| Crystal | Space group | Method | Formation enthalpy [eV atom⁻¹] | experiment |
|---|---|---|---|---|
| barium iodide | Pmn21 | r²SCAN | -2.07 | BaI2 (Pnma): formation enthalpy = -602 kJ/mol, or -2.08 eV/atom (298 K) |
| strontium tungstate | P4/nbm | r²SCAN | -2.84 | SrWO4 (I41/a): formation enthalpy = -1639 kJ/mol (298 K, Barin's thermochemical tables) |
| BrCl2 | Cmce | r2SCAN+rVV10 | -0.13 | - |
| PdHg | Pm-3m | r²SCAN | -0.21 | PdHg (P4/mmm): formation enthalpy = -11.3 kcal/mol, or -0.245 eV/atom |
| LiPtGa2 | Fm-3m | r²SCAN | -0.65 | - |
| Tb2Cd3Si3O12 | Ia-3d | GGA-PBEsol | -2.52 | - |
| NiTa2Se3S2 | Cmcm | r2SCAN+rVV10 | -0.93 | - |
| YSnSbO6 | P321 | HSE | -2.21 | - |